Crystal	Space group	System	Theory	Remark	Result	experiment
tetragonal FeCuBaYO5	P4mm, No. 99	uniaxial strain ∥ [001]: +1.5%	DFT-LDA	doubtful	average DOS within approximately ±0.2 eV of the Fermi level 0.396 states/eV per atom	-
cubic lead(II) oxide	Fm-3m, No. 225	-	r²SCAN	doubtful: the k-points may have missed a band edge, or a crossing of bands	theoretical lowest direct band-gap energy E_dir 0.370 eV	PbO (P4/nmm): smallest direct gap = 2.84 eV (300 K, optical absorption)
tetragonal PtMn3C	P-4m2, No. 115	-	r²SCAN	-	crystallographic density D_x 9.845 g/cm^3; mean nearest-neighbour (NN) spacing 2.138 Å; lattice parameter a 3.991 Å; c-axis length 3.938 Å; mean bond length between the C site and its 6 nearest neighbours 1.987 Å	-
wurtzite copper(I) chloride	-	uniaxial strain ∥ [1-100]: +1%	PET-OMat-S+D3(BJ) (machine-learned potential)	-	volume per atom 18.8 A^3/atom	unstrained CuCl (P63mc): volume = 21.25 Å³/atom (diffraction)
face-centered cubic gold	-	-	GGA-PBEsol	-	crystallographic density D_x 19.28 g/cm^3; mean nearest-neighbour (NN) spacing 2.884 Å; lattice parameter a 4.079 Å; mean bond length between the Au site and its 12 nearest neighbours 2.884 Å	density = 19.3 g/cm³ (native gold), a = 4.08 Å (fcc)
trigonal Co8RhRu	P3m1, No. 156	uniaxial strain ∥ [11-20]: +2%	MACE-MPA-0 (machine-learned potential)	-	strain-induced change in total energy 3.910 meV/atom; stress along the uniaxial loading direction (positive for tension) 5.196 GPa	-
Na2Ti3Cl8	R-3m	-	SevenNet-0 (machine-learned potential)	-	enthalpy of formation -1.61 eV per atom	-
Sc2FeAl3	R-3m	on the lattice of Lu2FeAl3	optB88-vdW	-	magnetic moment per atom 0.28 μB per atom	-
orthorhombic Ni3CoSi8	Imma, No. 74	-	rev-vdW-DF2	doubtful: it includes the strain energy of another functional's geometry	ΔE relative to the P4/mmm configuration -2.076 meV/atom	-
monoclinic ordered MnSe0.75Te0.25	Cm, No. 8	at the lattice parameters of Zn4Se3Te	GGA-PBE	-	magnetic moment per atom 2.37 μB per atom	-
orthorhombic Ni2Pt3CoFe2	Pmm2, No. 25	[001], [010] shear strain component = +6.75%	GGA-PBE	-	magnetic moment per atom 1.30 μB per atom	-
hexagonal Zn3LaPAs2	P-6m2, No. 187	-	DFT-LDA	-	crystallographic density D_x 4.576 g/cm^3; mean nearest-neighbour (NN) spacing 2.388 Å; lattice parameter a 4.551 Å; c-axis length 10.44 Å; mean bond length between the La site and its 3 nearest neighbours 2.627 Å	-
Hf2Zr2N3	R3m	+1.6% biaxial strain in the (0001) plane	r2SCAN+rVV10	-	average DOS within approximately ±0.2 eV of the Fermi level 0.610 states/eV per atom	-
spinel GeNi2O4	-	-	GGA-PBEsol	-	volume per atom 9.9 A^3/atom	-
tetragonal VScCa2O6	I4/m, No. 87	(001) biaxial strain, ε = -2%	GGA-PBE	-	strain-induced change in total energy 8.299 meV/atom; direction-averaged in-plane stress σ_ip (positive for tension) -5.709 GPa	-
cubic RuReV2	Fm-3m, No. 225	-	vdW-DF-C09	-	lowest q = 0 optical phonon frequency ν_opt (minus sign if imaginary) 167.9 1/cm	-
tetragonal ordered Ge0.2Si0.8C	I-4m2, No. 119	uniaxial strain ∥ [110]: +1.2%	GGA-PBEsol	-	lattice parameter a 3.125 Å; c-axis length 21.91 Å; crystallographic density D_x 3.804 g/cm^3; mean nearest-neighbour (NN) spacing 1.901 Å; shortest Si nearest-neighbour distance 1.890 Å; first-shell Si bond distance (max.) 1.899 Å	-
orthorhombic ordered Ta0.5Nb0.5Mn2	Amm2, No. 38	-	GGA-PBE	-	largest single-site spin moment (m_max) 1.030 μ_B	-
Fe2C	Pnnm	-1.5% biaxial strain in the (100) plane	BLYP	-	theoretical E_g 0.00 eV	-
LaPTe3	P21/m	-	DFT-LDA	-	volume per atom 28.4 A^3/atom	-
Sc2InAlN4	Pmmm	at 10 GPa	GGA-PBE	-	orientationally averaged effective hole mass (harmonic average) 0.421 mₑ	-
trigonal Al3GaB2N6	P3m1, No. 156	-	PET-MAD-S 1.6 (machine-learned potential)	-	incompressibility 232 GPa	-
rhombohedral PbB2GeO6	R-3, No. 148	(0001) biaxial strain, ε = -0.5%	CHGNet 0.3.0 (machine-learned potential)	-	volume per atom 11.5 A^3/atom	-
orthorhombic TiCrCN	Pmmm, No. 47	(001) biaxial strain, ε = +2.4%	GGA-PBEsol	-	theoretical E_g 0.00 eV	-
tetragonal Rb3CsH2Br2	I4/mmm, No. 139	-	GGA-PBE	-	volume per atom 39.7 A^3/atom	-
Heusler MnFe2Al	Fm-3m	on the lattice of MnFe2Si	DFT-LDA	-	magnetic moment per atom 0.50 μB per atom	unstrained MnFe2Al (Fm-3m): saturation moment per atom = 0.3425 μB (2 K, spontaneous magnetization)
VCoSi	Pnma	+0.5% biaxial strain in the (001) plane	GGA-PBE	-	lattice parameter a 5.987 Å; lattice parameter b 3.570 Å; c-axis length 6.800 Å; crystallographic density D_x 6.305 g/cm^3; mean nearest-neighbour (NN) spacing 2.337 Å; shortest Co nearest-neighbour distance 2.247 Å	VCoSi (Pnma): a = 5.954, b = 3.596, c = 6.856 Å (293 K, diffraction, on the paper's own axes)
tetragonal ordered Hf0.5Ti0.5O2	P-4m2, No. 115	-	MACE-MPA-0 (machine-learned potential)	-	volume per atom 10.7 A^3/atom	-
trigonal B4N3As	P3m1, No. 156	-	PET-OMat-S (machine-learned potential)	-	volume per atom 7.6 A^3/atom	-
W2Mn3Si	P63/mmc	-3.6% uniaxial strain along [0001]	MACE-MPA-0 (machine-learned potential)	-	strain-induced change in total energy 14.16 meV/atom; stress along the uniaxial loading direction (positive for tension) -10.37 GPa	-
ZnGeSn2N4	I-4	-2.4% biaxial strain in the (001) plane	GGA-PBEsol	-	theoretical E_g 0.00 eV	-
tetragonal strontium tungstate	-	uniaxial strain ∥ [001]: +1.2%	PET-MAD-S 1.6 (machine-learned potential)	-	strain-induced change in total energy 0.511 meV/atom; stress along the uniaxial loading direction (positive for tension) 0.939 GPa	-